Calculated properties

MgNiSi (space group No. 129) by WC => N(E) within ~0.4 eV of EF 0.524 states/eV per atom
IrPtSi (space group No. 216), neutral silicon interstitial (Si_i), cell size N_atoms = 48 by SCAN+rVV10 => N(E) within ~0.4 eV of EF 0.211 states/eV per atom
PdAu2 (space group R-3m), (10-11) surface, 8.6 Å film by SG4 => calculated band gap Eg 0.00 eV
ZnCN2 (zinc cyanamide) (space group No. 122), cadmium on the zinc site (Cd_Zn), 1 out of 12 by DSH => calculated maximum gap around the Fermi energy 5.965 eV, calculated E_LUMO − E_HOMO 5.965 eV; vs experiment: undoped ZnCN2 (I-42d): band gap 4.32 eV (indirect gap)
ordered Mg0.8Zn0.2Cu (space group No. 123), neutral magnesium vacancy defect (Vac_Mg) (8-fold site), 40-atom supercell, referenced to the pure elements by SOGGA (remark: doubtful: it includes the strain energy of another functional's geometry) => energy of formation 1.71 eV
Sr2ZrMnO6 (space group No. 225) by PBEsol (remark: not the ground state) => Hill-averaged Poisson ratio 0.258, longitudinal wave speed cL in a polycrystal 7.487 km s⁻¹, polycrystalline transverse sound velocity 4.276 km s⁻¹, Debye temperature from elastic constants 614.4 K
Y2PdGa (space group No. 123), (110) surface, 4.9 Å thin film by N12 (remark: doubtful) => N(E) within ~0.2 eV of EF 1.241 states/eV per atom
YCuPb, (10-10) film, about 8 Å thick, with Ni for the outermost Cu by HSE06 => calculated band gap Eg 0.00 eV
ScBi3Sb2Te9 (space group P3m1) by r2SCAN+D3(BJ) => a-axis lattice constant 4.307 Å, c lattice constant 31.18 Å
AgAlSe2 (silver aluminum selenide) (space group No. 84), (101) surface, 17.2 Å thin film by HSE06 => electron affinity χ 3.06 eV
Ca2NiCu (space group No. 160), (11-20) surface, 8.1 Å thin film by r²SCAN => calculated band gap Eg 0.00 eV
chalcopyrite zinc tin antimonide, tantalum on the tin site (Ta_Sn), 1 out of 8 by r2SCAN+D3(BJ)-ATM => total spin magnetic moment of the cell 1 μB, maximum site-projected spin moment 0.638 μB